Computed values

Sr5Co2V3O14 (strontium cobalt vanadium oxide) [#164] by DFT-r2SCAN => magnetization M 0.21 Bohr magnetons per atom
Co6Pd intermetallic [#12] by WC => magnetization M 1.48 Bohr magnetons per atom
Cu2CoF4 (copper cobalt fluoride) [#91] by DFT-r2SCAN => magnetization M 0.00 Bohr magnetons per atom
LuCo4B [P6/mmm], on the lattice of YCo4B by DFT (LDA) => magnetization M 0.54 Bohr magnetons per atom; vs measured: unstrained LuCo4B (P6/mmm): saturation moment per atom 0.357 μB
V2O2Se [I41md], at 1.5 GPa by DFT-PBEsol => magnetization M 0.46 Bohr magnetons per atom
LuAg2RuO4 (lutetium silver ruthenium oxide) [#12] by WC => magnetization M 0.11 Bohr magnetons per atom
MoCo3 intermetallic [#187] by DFT-PBEsol => magnetization M 0.96 Bohr magnetons per atom
FeCl2, sheet by DFT-HSE06 => magnetization M 1.33 Bohr magnetons per atom
Ba3RuMn2O9 (barium ruthenium manganese oxide) [#160] by DFT-PBE => magnetization M 0.13 Bohr magnetons per atom
La2CoVS6 (lanthanum cobalt vanadium sulfide) [#123] by DFT-PBEsol (remark: doubtful) => magnetization M 0.16 Bohr magnetons per atom
TaRuO4 (tantalum ruthenium oxide) [#14], uniaxially strained by +3.6% along [001] by DFT-PBEsol => magnetization M 0.07 Bohr magnetons per atom
rhombohedral BiFeO3, biaxially strained by +2.25% in the (0001) plane by DFT (LDA) => magnetization M 0.00 Bohr magnetons per atom; vs measured: BiFeO3 (perovskite): saturation moment per atom 0.01 μB (in a saturating field, 5 K, weak ferromagnetism of canted antiferromagnet, epitaxial film, SQUID magnetometry)
Fe2Co2Pd3 [I4mm] by DFT-PBE => magnetization M 1.46 Bohr magnetons per atom
trirutile CoTa2O6 by DFT-PBEsol => magnetization M 0.33 Bohr magnetons per atom
Fe2CrO4 (iron chromium oxide) [#15], lattice parameters set to Mn2CrO4 values by DFT-PBEsol => magnetization M 0.35 Bohr magnetons per atom; vs measured: unstrained Fe2CrO4 (Fd-3m): saturation moment per atom 0.286 μB
RuCoCuAl3 intermetallic [#38], uniaxially strained by +1.2% along [100] by DFT-PBE => magnetization M 0.09 Bohr magnetons per atom
LaCrGe3 (lanthanum chromium germanide) [#194], uniaxially strained by -3% along [11-20] by DFT-PBEsol => magnetization M 0.27 Bohr magnetons per atom; vs measured: unstrained LaCrGe3 (hexagonal, P63/mmc): saturation moment per atom 0.25 μB
CoPdCu intermetallic [#164] by DFT-PBEsol => magnetization M 0.66 Bohr magnetons per atom
Bi2RuFeO6 (bismuth ruthenium iron oxide) [#8] by revTPSS => magnetization M 0.58 Bohr magnetons per atom
Cu3Si4O12 [Im-3] by DFT-PBEsol => magnetization M 0.05 Bohr magnetons per atom
MnWB2 (manganese tungsten boride) [#38] by r2SCAN+rVV10 => magnetization M 0.59 Bohr magnetons per atom
Fe2Co3PdNi2 [Pmm2] by WC => magnetization M 1.51 Bohr magnetons per atom
V2S3Se, nanosheet by HSEsol => magnetization M 0.33 Bohr magnetons per atom
CaNi5 intermetallic [#191] by DFT (LDA) => magnetization M 0.00 Bohr magnetons per atom
Fe6CoPt [P4/mmm], -3% uniaxial strain along [110] by DFT-r2SCAN => magnetization M 2.48 Bohr magnetons per atom
CoNiCu [I4mm] by revPBE => magnetization M 0.73 Bohr magnetons per atom
CrNbS2Se2 [#10], +2.4% strain along the [010] axis, no transverse cell relaxation by rev-vdW-DF2 => magnetization M 0.43 Bohr magnetons per atom
La2RuAlO6 [P4/mmm], at 3 GPa by rev-vdW-DF2 => magnetization M 0.03 Bohr magnetons per atom
Ba2NdSbO6 [#148], uniaxially strained by -1.2% along [0001] by r2SCAN+D3(BJ) (remark: 4f moments left out) => magnetization M 0.00 Bohr magnetons per atom
EuSrAsI [#160], [1-100]–[0001] shear strain: +4.5% by DFT-r2SCAN => magnetization M 1.75 Bohr magnetons per atom
MnFe intermetallic [#129], biaxially strained by +1.5% in the (001) plane by DFT (LDA) => magnetization M 1.44 Bohr magnetons per atom
FeCo2Ni4Au [Pmm2], on the lattice of FeCo2Ni4Cu by DFT-PBEsol => magnetization M 0.99 Bohr magnetons per atom